DFT results

| formula | symmetry | case | method | remark | result | lab value |
|---|---|---|---|---|---|---|
| tetragonal O<sub>6</sub>SnSr<sub>2</sub>Zr | P4/mmm, #123 | - | DFT-PBEsol | - | volume 13.7 Å³ per atom | - |
| orthorhombic Al<sub>6</sub>TaTi | Cmmm, #65 | - | PET-OMAD-S (machine-learned potential) | - | volume 15.6 Å³ per atom | - |
| hexagonal NbSi<sub>2</sub> | P6<sub>2</sub>22, #180 | on the lattice of MoSi2 | DFT-PBEsol | - | mean distance to the nearest neighbour 2.546 Å; mean distance from the Nb site to its 10 nearest neighbours 2.614 Å | - |
| trigonal ordered HgS<sub>0.5</sub>Se<sub>0.5</sub> | P3m1, #156 | +1% uniaxial strain along [0001] | PET-OMat-S (machine-learned potential) | - | lowest optical phonon at the zone centre (negative if imaginary) 24.47 cm⁻¹ | - |
| tetragonal ordered Sc<sub>0.5</sub>Al<sub>0.5</sub>N | P4/mmm, #123 | +3% biaxial strain in the (100) plane, other dimensions held | hybrid DFT (HSE06) | - | computed band gap 1.83 eV | - |
| Lu3Co11B4 | P6/mmm | - | DFT-PBE | - | volume 11.5 Å³ per atom | - |
| rhombohedral BBe<sub>2</sub>F<sub>2</sub>O<sub>3</sub>Rb | R32, #155 | on the lattice of KBe2BO3F2 | DFT-PBE | without LO-TO splitting | highest zone-center phonon 1278 cm⁻¹ | - |
| tetragonal FeLiP | P4/nmm, #129 | +3% uniaxial strain along [001], other dimensions held | DFT-PBEsol | - | density of states within about 0.2 eV of the Fermi level 0.521 states/eV per atom; energy relative to the unstrained cell 3.934 meV/atom; uniaxial stress, positive in tension 3.108 GPa | - |
| monoclinic Ag<sub>5</sub>In<sub>3</sub>O<sub>4</sub> | C2/m, #12 | - | DFT-PBEsol | - | mean distance from the Ag site to its 2 nearest neighbours 2.503 Å | - |
| orthorhombic ordered PbZr<sub>0.5</sub>Ti<sub>0.5</sub>O<sub>3</sub> | Pmm2, #25 | -2.25% biaxial strain in the (001) plane, other dimensions held | DFT-PBE | doubtful | electron effective mass 0.95 electron masses | - |
| trigonal Pt<sub>3</sub>SSe<sub>7</sub>Ti | P3m1, #156 | - | PBE+D3(BJ) | - | lattice constant a 3.698 Å; lattice constant c 20.40 Å; density 8.373 g/cm³; mean distance to the nearest neighbour 2.511 Å; shortest distance from Ti to its first shell of neighbours 2.471 Å; longest distance from Ti to its first shell of neighbours 2.615 Å | - |
| CoNiSi4 | R-3m | +2% biaxial strain in the (10-10) plane | DFT-PBE | - | volume 13.3 Å³ per atom | - |
| In3AlO6 | Cm | - | DFT-PBE | doubtful: it includes the strain energy of another functional's geometry | formation energy -1.73 eV per atom | - |
| HgI | F-43m | - | rev-vdW-DF2 | - | computed band gap 0.00 eV | HgI (I4/mmm): band gap 2.37 eV (at 300 K, by optical absorption, on a single crystal) |
| Te | Pm-3m | -3% uniaxial strain along [110] | DFT (r2SCAN) | - | density 6.577 g/cm³; mean distance to the nearest neighbour 3.180 Å; shortest distance from Te to its first shell of neighbours 3.180 Å; longest distance from Te to its first shell of neighbours 3.191 Å; mean transverse strain 1.319 % | unstrained Te (amorphous): density 6 g/cm³ (293 K) |
| Hf2VRu3Si3 | Amm2 | - | SCAN | - | computed band gap 0.00 eV | - |